DFT results

Compound	Symmetry	System	Method	Remark	Result	lab value
RhNi5Al6	P4/mmm	-	PBEsol	-	cell parameter a 2.885 angstrom; lattice parameter c 17.28 angstrom	-
In2PSb	R3m	(11-20) surface, 4.4 Å film	PBEsol	-	surface energy per unit area 0.41 J m⁻²	-
Mo$_4$W$_2$C$_3$Si$_3$	P321	-	SCAN	doubtful: it includes the strain energy of another functional's geometry	mixing enthalpy with respect to P$\bar{6}$m2 Mo$_2$CSi and P$\bar{6}$m2 W$_2$CSi -4.280 meV per atom	-
MgCdS$_2$	P3m1	neutral Mg vacancy ($\mathrm{V_{Mg}}$), simulation box of 36 atoms	r2SCAN	-	net magnetic moment of the simulation cell (spin only) 2 Bohr magnetons; largest single-site spin moment (m$_{max}$) 0.254 Bohr magnetons	-
hexagonal cadmium telluride	-	neutral H interstitial defect ($\mathrm{H_{i}}$), 36-atom supercell, Te-rich conditions	PBEsol	doubtful	defect formation enthalpy ΔH$_f$ 1.64 eV	-
WTaS$_2$Se$_2$	P3m1	-	WC	-	density of states N(E) averaged over approximately E$_F$ ± 0.4 eV 0.351 states/eV per atom	-
CuH2	P42/mnm	-	MS2	-	density of states N(E) averaged over approximately E$_F$ ± 0.2 eV 0.168 states/eV per atom	-
Ge3C2S2	P3	neutral S vacancy (3-fold site), 28-atom cell	PBEsol	doubtful: the cells may differ in a second way, such as a distortion that only some of them made, so their differences needn't come from the stated change	density of states N(E) averaged over approximately E$_F$ ± 0.4 eV 0.195 states/eV per atom	-
CdSn$_5$O$_6$	Pmm2	S-for-O substitution ($\mathrm{S_{O}}$) (site 1 of 4), on 1 of 12 sublattice sites	SevenNet-0 (machine-learned potential)	doubtful: it includes the strain energy of another functional's geometry	ΔE$_{sub}$ 1.94 eV	-
MgZnCdO3	Cm	-	r2SCAN	-	CBM effective mass 0.23 m0	-
In$_4$AlP$_2$As$_3$	R3m	Cd-for-In substitution ($\mathrm{Cd_{In}}$) (site 2 of 4), 8.33% Cd-doped	PBE	-	cell parameter a 4.220 angstrom; lattice parameter c 52.40 angstrom; average distance from the dopant site to its 4 nearest neighbors 2.599 angstrom; relative variation of the volume per atom -0.446 %	-
ZrTiGeSi$_3$(100) surface	C2	6.5 Å slab	SevenNet-l3i5 (machine-learned potential)	-	surface energy per unit area 1.42 J m⁻²	-
MgBiSbO$_6$	P4$_2$nm	-	r2SCAN+D3(BJ)	-	E$_{form}$ -1.72 eV atom⁻¹	-
CoSnO3	R32	-	PBEsol	-	cell parameter a 5.247 angstrom; lattice parameter c 14.08 angstrom; density ρ 6.696 g cm⁻³; avg. NN distance r$_{NN}$ 2.035 angstrom; average bond length from Co to its 6 closest atoms 2.096 angstrom	-
alpha-cadmium sulfate(100) surface	-	6.6 Å slab	PBE	-	electron affinity (EA) 4.71 eV	-
Li2O	Fm-3m	(111) surface, 10.6 Å film	PBEsol	-	avg. NN distance r$_{NN}$ 1.978 angstrom; vertical distance between the film's topmost and bottommost nuclei 9.187 angstrom; separation of the closest pair of atoms 1.969 angstrom	-
SiGe$_5$N$_8$	Pm	-	PBE+D3	-	calculated largest gap near E$_F$ 2.657 eV; calculated occupied-unoccupied gap 2.657 eV	-
rock-salt ZrN	Fm-3m	(001) surface, 9.2 Å film	optB88-vdW	-	density of states N(E) averaged over approximately E$_F$ ± 0.2 eV 0.484 states/eV per atom	-
Pt$_2$SSe$_3$	Cm	neutral S vacancy ($\mathrm{V_{S}}$), simulation box of 36 atoms	PBE+D3(BJ)	-	average outward displacement of the defect's nearest neighbors 0.022 angstrom; greatest distance moved by any host atom 0.141 angstrom	-
MgCdSSe	P3m1	neutral Cd vacancy ($\mathrm{V_{Cd}}$), simulation box of 36 atoms	r2SCAN	doubtful	net magnetic moment of the simulation cell (spin only) 0.500 Bohr magnetons; largest single-site spin moment (m$_{max}$) 0.128 Bohr magnetons	-
Fe$_5$CoRhPd$_3$	P4mm	-	PBE	-	density of states N(E) averaged over approximately E$_F$ ± 0.4 eV 0.954 states/eV per atom; spin polarization near E$_F$ -45.95 %; largest single-site spin moment (m$_{max}$) 3.050 Bohr magnetons; mixing enthalpy with respect to P4/mmm Fe$_5$Co$_2$Pd$_3$ and P4/mmm Fe$_5$Rh$_2$Pd$_3$ -0.801 meV per atom	-
Na6MnCl8	Fm-3m	-	LDA	-	volume 21.6 Å3/atom	volume 23.59 Å³/atom (diffraction)
LaCo$_2$Ge(11$\bar{2}$0) surface	R$\bar{3}$m	6.1 Å slab	r2SCAN	-	vacuum work function 3.38 eV	-
NbW2MoS8	P-6m2	neutral Nb interstitial, 36-atom cell, from the pure elements	r2SCAN+D3(BJ)	-	defect formation enthalpy ΔH$_f$ 1.48 eV	-